DFT results

With r2SCAN meta-GGA, we obtain for rhombohedral potassium nonachlorodimolybdate(III) (space group #146) a mean atomic volume of 26.6 Å^3/atom. Experimentally, K3Mo2Cl9 (P63/m) has a volume of 25.91 Å³/atom (diffraction).
Calculations on CsAlBr4 (space group Pnma) with r2SCAN+rVV10 yield a magnetic moment per atom of 0.00 Bohr magnetons per atom.
With Boltzmann equation in PET-MAD, on a structure that the potential relaxed and DFT didn't, we obtain for orthorhombic KAgO2 (space group #63) (temperature: 300) a wave-like tunneling fraction of κL at 300 K from the Boltzmann transport equation with a machine learning potential of 5 %, a four-phonon scattering fraction for heat-carrying phonons at 300 K (BTE, MLIP) of 16 % and a phonon MFP at 50% of cumulative κL at 300 K from the Boltzmann transport equation with an MLIP of 8.5 nm.
With GGA-PBE, we obtain for CrB-type yttrium monosilicide (space group #63) an E_form of -0.86 eV per atom. Experimentally, it has a formation enthalpy of -135 kJ/mol (298 K).
With HSE06 hybrid DFT, we obtain for Na2CdSe2 (space group I-42d) a magnetic moment per atom of 0.00 Bohr magnetons per atom.
Calculations on tetragonal Y2Cr2O7 (space group #88) with r2SCAN+U yield a mass density of 5.32 g/cm^3 and a formation energy ΔEcp relative to the most competing phases of 38 meV per atom.
With r2SCAN+U, we obtain for orthorhombic Ba2MnInO5 (space group #46) a mass density of 6.25 g/cm^3.
Calculations on RaBe2SeBr4 (space group P-421m) with HSE06 hybrid DFT yield a calculated electronic band gap of 3.81 eV.